HSE06 predicts that the (001) surface of InGaTe3 [P21/c] (5.5 Å film) has an E_vac − E_CBM of 3.7 eV.
vdW-DF-C09 predicts that a neutral Hf interstitial in Hf5In3 [P63/mcm] (32-atom cell, In-rich) (remark: doubtful: it includes the strain energy of another functional's geometry) has a ΔE_f of 1.8 eV.
r2SCAN predicts that Ir2Rh3Pt2 [C2/m] has a ΔE_f of 0.0 eV/atom.
SCAN+rVV10 predicts that a (001)-oriented Ba4Ga surface [I4/m] (d_slab = 12.5 Å) (remark: doubtful: it includes the strain energy of another functional's geometry) has a surface energy of 0.6 J m⁻².
optPBE-vdW predicts that BaNb6AgO9 [Cm] (small pair separation) has a density of states within about 0.4 eV of the Fermi energy of 0.263 states/eV per atom.
r2SCAN gives Rh4Ni3Sn [I4/mmm] a density of states within about 0.4 eV of the Fermi energy of 1.038 states/eV per atom, a DOS spin polarization near E_F of -31.34 % and a largest atomic spin magnetic moment of 1.007 μ_B.
r2SCAN gives Hf2V2SiGe [Cmcm] a mean separation ⟨d⟩ between silicon and its 9 closest neighbors of 2.656 angstrom.
rev-vdW-DF2 predicts that SrGe2I5Br [Cm] has a volume per atom of 38 A^3/atom.
PBEsol gives Lu substituting for Ti (11-fold site) in Ti2Sn [P63/mmc] (25% Lu) a density of states within about 0.4 eV of the Fermi energy of 0.985 states/eV per atom.
HSE06 predicts that the (010) surface of CsTlCu2Cl4 [I222] (7.9 Å film) has a theoretical energy gap of 4.7 eV.
vdW-DF-cx gives Sr2Ag4In3Al [P-4m2] a density of states within about 0.4 eV of the Fermi energy of 0.498 states/eV per atom.
GW (G0W0@PBE) gives a (110)-oriented NaPbIrH6 surface [F-43m] (d_slab = 7.8 Å) a theoretical minimum direct band gap of 3.476 eV.
v2-sregTM predicts that LN-type zinc metastannate has an electron band mass of 0.21 m₀.
r2SCAN predicts that BaAg4Sb2 [P42/mnm] has a volume per atom of 24 A^3/atom.
PBEsol predicts that a Br substitutional on O (Br_O) (site 1 of 3) in a sheet of arsenic dioxide (site fraction 1/16) has a net magnetic moment of the simulation cell (spin only) of 1 μ_B and a largest atomic spin magnetic moment of 0.317 μ_B.
vdW-DF2 predicts that a neutral vacant W site (Va_W) in WSSe [Pnma] (periodic cell with 24 atoms) has a theoretical highest occupied to lowest unoccupied eigenvalue gap of 0.047 eV.
PBEsol predicts that a neutral vacant O site (Va_O) (site 1 of 2) in Ba2CaRuO6 [I4/m] (periodic cell with 30 atoms) (remark: not the ground state) has a mean outward NN displacement Δr around the defect of 0.139 angstrom and a max. displacement of host atoms of 0.285 angstrom.
optB88-vdW gives the (110) surface of Zr2AuAg [P4mm] (9.8 Å film) a work function φ of 4.4 eV.
PBEsol predicts that Y6Ni2Li3CuAl6 [P-6] has a crystal density of 4.291 g/cm^3, a nearest-neighbor distance averaged over all atoms of 2.704 angstrom, a unit-cell edge length a of 6.977 angstrom, a c of 8.234 angstrom, a mean separation ⟨d⟩ between copper and its 9 closest neighbors of 2.849 angstrom and a mean separation ⟨d⟩ between lithium and its 9 closest neighbors of 2.919 angstrom.
PBEsol gives a (11-20)-oriented CsNaPH surface [P3m1] (d_slab = 10.2 Å) an ionisation energy of 2.8 eV.
PBEsol gives Y2Pd6Sb3 [P-62m] a volume per atom of 20 A^3/atom.
HSE06 predicts that a (110)-oriented Ta5Rh surface [P4/mmm] (d_slab = 9.2 Å) has a density of states within about 0.2 eV of the Fermi energy of 0.640 states/eV per atom.
r2SCAN predicts that a Ge substitutional on O (Ge_O) in rutile titanium dioxide (site fraction 1/32) (remark: doubtful: two programs disagree under PBEsol) has a net magnetic moment of the simulation cell (spin only) of 4 μ_B and a largest atomic spin magnetic moment of 0.378 μ_B.
Experimentally, SrTiO3 (Pm-3m) has a volume of 11.91 Å³/atom (diffraction). MS1 predicts that STO [Amm2] (remark: doubtful) has a volume per atom of 12 A^3/atom.